We ran DFT-r2SCAN on RuCo₄Si₁₀ (Immm, #71) (biaxial ε∥ = -1.5%, (001) plane) and found that its DOS near EF (about ±0.4 eV) is 0.384 states/eV per atom.

We ran DFT-PBEsol on c-boron nitride (biaxial ε∥ = +1.5%, (111) plane) and found that its mean atomic volume is 6.0 Å³ per atom. In the lab, unstrained BN (F-43m) shows a volume of 5.91 Å³/atom (diffraction).

When Be₂SbI (P3m1, #156) is calculated with PBE+D3(BJ), the c33 is 32.89 GPa, the c44 is 13.64 GPa and the ν_VRH is 0.196.

We ran DFT-PBEsol on orthorhombic magnesium silicon nitride (Pna2₁, #33) and found that its calculated Eg (direct) is 4.484 eV. When MgSiN2 (Pna21) is measured, the smallest direct gap is 6.35 eV (film, optical transmittance).

We ran DFT-r2SCAN on SiGe (P3m1, #156) and found that its calculated Eg (direct) is 0.783 eV.

When rhodium sesquioxide (R-3c, #167) (biaxial ε∥ = +3%, (0001) plane) is calculated with DFT-PBE (remark: without LO-TO splitting), the highest optical phonon frequency at Γ is 555 1/cm.

We ran rSCAN on MoIrGe₂ (P2₁, #4) and found that its mean atomic volume is 15.2 Å³ per atom.

We ran DFT-PBE on SrCaRu2O6 (P4/mmm) and found that its formation energy per atom is -1.71 eV atom⁻¹.

When BiVSe₄ (Cmmm, #65) is calculated with DFT-PBEsol, the DOS near EF (about ±0.2 eV) is 0.739 states/eV per atom, the DOS spin polarization near EF is 39.43 % and the maximum local spin moment is 0.968 μ_B.

When HfTaSe₄ (C2/m, #12) (biaxial ε∥ = -2%, (001) plane) is calculated with PBE+D3(BJ), the maximum first-shell bond length around hafnium is 2.652 Å and the strain component in the direction normal to (001) is 1.201 %.

We ran PBE0 on Pb₂SnHfO₆ (R3m, #160) and found that its calculated band-gap energy is 5.15 eV.

When Be2NiAgAl2 (Pm) (at 12 GPa) is calculated with DFT-r2SCAN, the DOS near EF (about ±0.4 eV) is 0.280 states/eV per atom.